According to PBEsol, La3ScO6 (R3) (-0.8% biaxial strain in the (0001) plane) has a calculated smallest direct gap of 3.739 eV. At the vdW-DF level, hexagonal graphite (carbon) (+1% isotropic strain within the (0001) plane) shows a volume of 9.5 Å³ per atom. When unstrained C (P63/mmc) is measured, the volume is 8.82 Å³/atom (diffraction). According to PBE, Ba$_2$Sn$_2$N$_3$F$_3$ (#8) has an energy of formation of -1.20 eV per atom. At the LDA level, rutile VO2 (P42/mnm) (+3% uniaxial strain along [100]) shows a net moment of 0.28 μB per atom.